Computed values

Compound, Symmetry, Functional, Cell volume per atom [Å³/atom], experiment
Cu3Mn(SeO3)4, P-1, r2SCAN+U, 11.8, -
monoclinic La2RhZn, "P21/m, #11", r2SCAN, 25.9, -
rhombohedral Br3Cs6O, "R-3c, #167", r2SCAN+rVV10, 45.0, -
tetragonal AuPdZn, "I4mm, #107", r2SCAN, 15.2, -
PuBrF2, Cmcm, r2SCAN+U, 19.1, -
rhombohedral K4Pa3Te8Zr, "R-3m, #166", r2SCAN+rVV10, 34.3, -
orthorhombic InMg3Y2, "Fmmm, #69", r2SCAN, 25.9, -
rhombohedral NiRh2Y4, "R-3m, #166", r2SCAN, 22.3, -
Y3Se4, C2/m, r2SCAN+rVV10, 27.6, -
C20H24N2O10, P-1, r2SCAN+rVV10, 8.3, -
monoclinic Ga2IrY8, "C2/m, #12", r2SCAN, 26.9, -
TaW2Se2S4, P3m1, r2SCAN+rVV10, 20.0, -
monoclinic manganous phosphate (Mn3(PO4)2), "P21/c, #14", r2SCAN+U, 12.3, volume 12.00 Å³/atom (diffraction)
orthorhombic SbSnV, "Fddd, #70", r2SCAN, 20.3, -
tetragonal Bi2ClO4Tb, "P4/mmm, #123", r2SCAN, 16.8, volume 16.63 Å³/atom (diffraction)
monoclinic AuCuS4, "P21/m, #11", r2SCAN, 19.6, -